First-principles data

Al6AuSr (#123); r²SCAN-L; V/N 20 Å³ per atom
PtCo2Rh (#119); GGA-PBEsol; V/N 13 Å³ per atom
Al5As3Se3 (#25); r²SCAN; V/N 24 Å³ per atom
W (Im-3m); r²SCAN; V/N 16 Å³ per atom; vs expt.: volume 15.85 Å³/atom (diffraction)